The neutral Va(N) defect (site 2 of 6) in AlGa4InN6 (#156) (36-site supercell) was studied in GGA-PBE, where its avg. 1NN radial relaxation around the defect (+ outward, − inward) equals -0.042 Å and its maximum host-atom displacement equals 0.083 Å.
Within GGA-PBE, a neutral W vacancy in WMoSi4 (P21/m) (24-atom cell) is found to have an electronic density of states near the Fermi level (within about 0.4 eV) of 0.118 states/eV per atom.
A (001) film of ScSe (about 8 Å thick, with Mn for the outermost Sc) was studied in GGA-PBEsol, where its average nearest-neighbour interatomic distance equals 2.610 Å, its thickness between the outermost atoms equals 5.528 Å and its distance from a substituted site to the nearest host atom in the film equals 2.515 Å.
The (1 1 0) face of body-centered cubic Au (9.3 Å slab) was studied in EAM (force field), where its surface energy σ equals 1.21 J m⁻². Experimentally, Au (fcc, Fm-3m) has a mean surface energy of 1.4 J/m² (solid surface tension).
The (1 0 0) face of Ga2SeS (#31) (7.5 Å slab) was studied in GGA-PBEsol, where its electron affinity (EA) equals 4.45 eV.
Within GGA-PBEsol, the (11-20) face of V2STe2 (#187) (7.5 Å slab) is found to have a vacuum work function of 4.92 eV.
In3Al5P4As2Sb2 (#8) was studied in PET-OMAD-S (machine-learned potential), where its volume per atom equals 24.9 Å³ per atom.
sudburyite (PdSb) (P63/mmc) was studied in GGA-PBE, where its electronic density of states near the Fermi level (within about 0.4 eV) equals 0.471 states/eV per atom.
An ultrathin sheet of Hf3Se5S (#157) (layer count 1) was studied in r²SCAN+D3(BJ), where its cleaving energy equals 0.33 J m⁻².
The (1 1 0) face of rock-salt CdTe (10.7 Å slab) was studied in LDA, where its calculated energy gap equals 0.00 eV. Experimentally, bulk CdTe (F-43m) has a band gap of 1.45 eV (bulk).
Within GGA-PBE, fcc Pd is found to have a volume per atom of 15.3 Å³ per atom. Measurements on it find a volume of 14.75 Å³/atom (diffraction).
Within PET-OMAD-S+D3(BJ) (machine-learned potential), Te2Se (#5) is found to have a largest normal-mode wavenumber at the simulation cell's Brillouin-zone center of 158.0 cm⁻¹.
Within GGA-PBE, W substituting for Li in LiNiZn2 (Fm-3m) (25% W) is found to have an electronic density of states near the Fermi level (within about 0.4 eV) of 0.439 states/eV per atom.
The (1 0 0) face of Cu5Pt (#12) (15.7 Å slab) was studied in r²SCAN, where its vacuum work function equals 4.49 eV.
Within GGA-PBE, the (1 1 1) face of L12 Fe3Pt (#221) (8.6 Å slab) is found to have a surface energy σ of 1.90 J m⁻².
The (0 1 0) face of TiSi (#65) (4.1 Å slab) was studied in r²SCAN, where its vacuum work function equals 3.63 eV.
Y2K2S3O (#6) was studied in GGA-PBEsol, where its aggregate compressional wave velocity V_P equals 4.930 km/s, its speed of sound (shear waves, polycrystal) equals 2.895 km/s and its θ_D^el equals 334.5 K.
The Zr(Hf) defect in NbHfCN (#160) (14.3% Zr substitution) was studied in r²SCAN+D3(BJ)-ATM, where its electronic density of states near the Fermi level (within about 0.4 eV) equals 0.307 states/eV per atom.
In4CuAg (#97) was studied in revPBE, where its electronic density of states near the Fermi level (within about 0.2 eV) equals 0.373 states/eV per atom.
Within r²SCAN, the (0 1 0) face of Sn3SeTe2 (#12) (19.7 Å slab) is found to have a calculated energy gap of 0.00 eV.
Within GGA-PBE, Fe2Si (#164) is found to have a volume per atom of 10.9 Å³ per atom.
Within PET-MAD-S 1.6 (machine-learned potential), the (0 1 0) face of Ga3InAs4 (#8) (4.1 Å slab) is found to have a surface energy σ of 0.48 J m⁻².
Within r²SCAN, the neutral Va(Sc) defect (site 3 of 3) in InSc5N6 (#65) (24-atom supercell, referenced to the pure elements) (remark: doubtful: it includes the strain energy of another functional's geometry) is found to have an energy of formation of 9.94 eV.
The P(Se) defect in a sheet of Sb2SeTe2 (25% P substitution) was studied in GGA-PBEsol (remark: doubtful), where its vacuum work function equals 5.01 eV.
The (1 0 0) face of WTaN2 (#44) (7.2 Å slab) was studied in GGA-PBEsol, where its electronic density of states near the Fermi level (within about 0.2 eV) equals 0.466 states/eV per atom.
Within GGA-PBEsol, the neutral S(Au) defect in AuLiS (#70) (24-site supercell) is found to have a net spin magnetisation per cell of 0.969 μ_B and a maximum local spin moment of 0.209 μ_B.
Within PW91, a (0001) thin film of Si3N4 (approximately 7 Å thick, with P on the outermost N sites) is found to have an electron affinity (EA) of 4.37 eV.
The Br(S) defect (site 2 of 2) in Hg6S2Se3Te (#156) (substituted fraction x = 1/8) was studied in GGA-PBEsol, where its calculated HOMO-LUMO gap equals 0.000 eV.
The (11-20) face of SiC3 (#160) (5.6 Å slab) was studied in PET-OMat-S (machine-learned potential), where its surface energy σ equals 1.15 J m⁻².
Ga5P2As3 (Imm2) was studied in WC (remark: doubtful: it includes the strain energy of another functional's geometry), where its ΔH_f equals -0.35 eV/atom.
Within r²SCAN+D3(BJ), a sheet of SnF4 (I4/mmm) (3 layers) (remark: doubtful) is found to have a cleaving energy of 0.50 J m⁻².
A sheet of PbGeBr2I2 (P2/m) (3 layers) was studied in rVV10, where its cleaving energy equals 0.27 J m⁻².